DFT results

* In3GaN2As2 [#8]: HSE06 formation energy -0.05 eV per atom
* Nb2Pd [#140]: HSE12 DOS within ~0.2 eV of EF 0.764 states/eV per atom
* TiIr [P4/mmm]: r2SCAN+SOC basal-plane ρλ 7.808 10⁻¹⁶ Ω m², product of resistivity and electron mean free path along the c direction 5.396 10⁻¹⁶ Ω m²
* GeSi5C5Sn [P3m1], +1.6% biaxial strain in the (0001) plane: r2SCAN (remark: without LO-TO splitting) maximum zone-center phonon frequency (no LO-TO splitting) 870 cm-1
* NbPtAl2 [#123]: r2SCAN cell volume per atom 15.5 Å³/atom
* Ba4Ca4GaSn3 [P1]: r2SCAN formation energy -0.46 eV per atom
* Sc2RuPt [#123]: vdW-DF3-opt1 (remark: without LO-TO splitting) maximum zone-center phonon frequency (no LO-TO splitting) 333 cm-1
* 1T-palladium diselenide [#164], pressurized to 20 GPa: PBEsol DOS within ~0.2 eV of EF 0.390 states/eV per atom, mean magnitude of the group velocity on the Fermi surface 6.658 10⁵ m/s
* Mg2HfTiO6 [#146], +1.5% [0001] uniaxial strain: SevenNet-0 (machine-learned potential) cell volume per atom 11.2 Å³/atom
* CoPt2Pd2 [#107]: r2SCAN DOS within ~0.2 eV of EF 1.088 states/eV per atom, spin polarization near the Fermi level -41.96 %, largest on-site spin moment 2.262 μB
* GaAl3N4 [P3m1], -0.75% uniaxial strain along [0001]: PBEsol on HSE06 bands with spin–orbit coupling electron mobility averaged over all directions at room temperature 859.6 cm²/(V s), electron mobility parallel to the applied stress at room temperature 601.0 cm²/(V s), average electron mobility perpendicular to the stress at room temperature 988.9 cm²/(V s), μh (300 K, directional average) 23.65 cm²/(V s), hole mobility along the stress direction at room temperature 0.507 cm²/(V s), average μh normal to the stress axis at room temperature 35.22 cm²/(V s); vs experiment: Al0.75Ga0.25N (alloy, P63mc): electron mobility 26 cm²/(V s) (film, doped, 5.6e+18 carriers per cm³, 295 K, Hall mobility, Hall effect)
* Hf2GaN [#166]: PET-OMat-S (machine-learned potential) formation energy -1.11 eV per atom
* In3GaTe2Se2 [R3m]: optB86b-vdW (remark: doubtful: it includes the strain energy of another functional's geometry) formation energy -0.35 eV per atom
* half-Heusler ZrRuTe: PET-MAD-S 1.6 (machine-learned potential) bulk modulus B0 142 GPa
* WNi [#63]: LDA formation energy -0.03 eV per atom
* Cd3ZnSTe3 [#156]: PET-OMat-S+D3(BJ) (machine-learned potential) bulk modulus B0 45 GPa